Computed values

Task: estimate the r²SCAN+D3(BJ) result for CsI2 (C2/m, #12) (under biaxial strain of +1% in the (100) plane).
Answer: direction-averaged optical dielectric constant 3.982 and zero-frequency electronic refractive index (directional average) 1.996

Q: What does r²SCAN+rVV10 give for As4NbTa3 (C2, #5) (remark: doubtful: it includes the strain energy of another functional's geometry)?
A: The E_mix (ref. TaAs and NbAs, both I41md) is -0.865 meV/atom.

Q: What does hybrid DFT (HSE06) give for O8Sc4Ti (C2/m, #12) (under biaxial strain of +0.75% in the (010) plane)?
A: The calculated band gap Eg is 4.49 eV.

Q: What does hybrid DFT (HSE06) give for VGeO4 (I-4) (-3% uniaxial strain along [001])?
A: The net magnetic moment μ is 0.17 μB per atom.

Task: estimate the DFT (r2SCAN) result for MgSe5Zn4 (I-4m2, #119) (under biaxial strain of -3% in the (001) plane).
Answer: a 3.920 Å, lattice constant c 29.67 Å, theoretical density 4.958 g cm⁻³, mean nearest-neighbour distance 2.449 Å, min. Mg–1NN distance 2.536 Å and distance from magnesium to the furthest atom in its first coordination sphere 2.536 Å

Q: What does PET-OMat-S (machine-learned potential) give for K2O3Pb (Cmc2_1, #36)?
A: The direction-averaged lattice contribution to the thermal conductivity at 300 K is 1.561 W m-1 K-1 and the average κL at 300 K (isotopically pure) is 1.564 W m-1 K-1.

Q: What does DFT-PBEsol give for AuCTi2 (R-3m, #166)?
A: The volume per atom is 13.5 A^3/atom.

Task: estimate the hybrid DFT (HSE06) result for Pb5S2Se3 (Immm, #71) (remark: doubtful).
Answer: average electron effective mass 0.15 m0

Q: What does DFT-PBEsol give for Li4TaW5 (Cmmm, #65)?
A: The formation energy per atom is 0.57 eV per atom.

Q: What does DFT (r2SCAN) give for Nb6Ti2Zr (Fmmm, #69)?
A: The theoretical density is 7.479 g cm⁻³, the mean nearest-neighbour distance is 2.786 Å, the a is 4.695 Å, the cell parameter along the b axis is 9.915 Å, the lattice constant c is 14.20 Å and the mean bond length at the Ti site for 14-fold coordination is 3.077 Å.

Q: What does r²SCAN+rVV10 give for BaBr3Cs (R-3c, #167)?
A: The volume per atom is 45.0 A^3/atom.

Q: What does hybrid DFT (HSE06) give for GaAl2PAs2 (I-4m2) (+2% uniaxial strain along [001], other dimensions held)?
A: The calculated band gap Eg is 2.05 eV.

Task: estimate the HLE16 result for Ag2BaSeSiTe3 (Cm, #8).
Answer: hole effective mass (harmonic mean over directions) 0.556 m0

Q: What does DFT-PBEsol give for Al2AsBi3Ga2 (P3m1, #156) (remark: metallic, and in good metals electrons carry most of the heat; the lattice part leaves out scattering by electrons, so may be too high)?
A: The frequency of the lowest Γ-point optical mode (negative values denote imaginary frequencies) is 26.21 cm⁻¹, the direction-averaged lattice contribution to the thermal conductivity at 300 K is 5.722 W m-1 K-1, the phonon thermal conductivity perpendicular to the c-axis at 300 K is 6.162 W m-1 K-1 and the average κL at 300 K (isotopically pure) is 5.736 W m-1 K-1.

Q: What does AM05 give for CGeSi2 (P3m1, #156)?
A: The average DOS within approximately ±0.2 eV of the Fermi level is 0.266 states/eV per atom, the avg. Fermi velocity vF is 5.581 10⁵ m/s, the Drude plasma energy ħω_p averaged over directions is 4.052 eV, the in-plane Drude plasma frequency is 4.616 eV, the ħω_p,c is 2.578 eV and the direction-averaged ρλ is 18.75 10⁻¹⁶ Ω m².

Task: estimate the PET-OMAD-S (machine-learned potential) result for ZrSn2O6 (P-31m).
Answer: Voigt–Reuss–Hill shear modulus 91.19 GPa, modulus of elasticity (Hill average) 235.4 GPa, C11 327.4 GPa, C12 154.3 GPa, C13 137.6 GPa and C33 216.3 GPa

Q: What does r²SCAN+SOC give for Bi2MgSr2 (Cmc2_1, #36)?
A: The formation energy per atom is -0.94 eV per atom.

Task: estimate the M11-L result for Ag3Pt5 (Amm2, #38) (with the lattice vectors of Ag3Au5).
Answer: average DOS within approximately ±0.2 eV of the Fermi level 0.541 states/eV per atom

Task: estimate the HSE06+D3 result for 2H-S2Sn (P-3m1, #164).
Answer: calculated minimum vertical band gap 2.834 eV
As measured, it has a smallest direct gap of 2.88 eV (optical measurement).

Q: What does AM05 give for InGaS2Te (Cc)?
A: The volume per atom is 29.2 A^3/atom.

Task: estimate the DFT (r2SCAN) result for MgZn5Se4Te2 (P31m).
Answer: volume per atom 25.3 A^3/atom

Q: What does DFT (r2SCAN) give for Ga6InN4Sb3 (Cm, #8) (remark: without LO-TO splitting)?
A: The highest Γ-point phonon frequency is 711 cm⁻¹.

Task: estimate the hybrid DFT (HSE06) result for MgS3Te2Zn4 (I-4m2, #119) (with the lattice vectors of MgCd4S3Te2).
Answer: calculated minimum vertical band gap 1.690 eV

Task: estimate the PET-OMAD-S (machine-learned potential) result for In2GaAlP3Sb (Cm) (-2% biaxial strain in the (001) plane).
Answer: volume per atom 24.2 A^3/atom

Task: estimate the r²SCAN-L result for AlCuNiZr (P-3m1, #164).
Answer: volume per atom 15.0 A^3/atom

Task: estimate the DFT-PBEsol result for AgO2Rb5Te (P4/mmm, #123).
Answer: C44 6.41 GPa, Poisson's ratio from the Hill-averaged bulk and shear moduli 0.308, longitudinal acoustic velocity (polycrystalline average) 2.982 km/s, polycrystalline shear wave velocity 1.571 km/s and θD^el 162.8 K

Task: estimate the N12 result for MgSSeZn (P-4m2, #115).
Answer: static relative permittivity 8.2

Q: What does SevenNet-l3i5+D3(BJ) (machine-learned potential) give for S2Se4Sn3 (P3m1, #156) (ε_[0001] = -1%, uniaxial) (remark: without LO-TO splitting)?
A: The highest Γ-point phonon frequency is 298 cm⁻¹.

Task: estimate the r²SCAN+SOC result for BaLaP2Pd2 (C2/m, #12).
Answer: average DOS within approximately ±0.4 eV of the Fermi level 0.278 states/eV per atom

Q: What does DFT (r2SCAN) give for GeO8Se2Tl2 (R-3m, #166)?
A: The theoretical density is 6.214 g cm⁻³, the mean nearest-neighbour distance is 1.841 Å, the a is 5.636 Å and the average nearest-neighbor distance at the 6-coordinate Ge site is 2.449 Å.

Q: What does SevenNet-0 (machine-learned potential) give for GeIn2MgN4 (Pm, #6)?
A: The frequency of the lowest Γ-point optical mode (negative values denote imaginary frequencies) is 84.11 cm⁻¹.

Task: estimate the EAM (force field) result for MoSi2-type AlAu2 (I4/mmm, #139) (ε_[110] = -0.8%, uniaxial).
Answer: E_strain 0.272 meV/atom and σ (uniaxial, tension positive) -0.602 GPa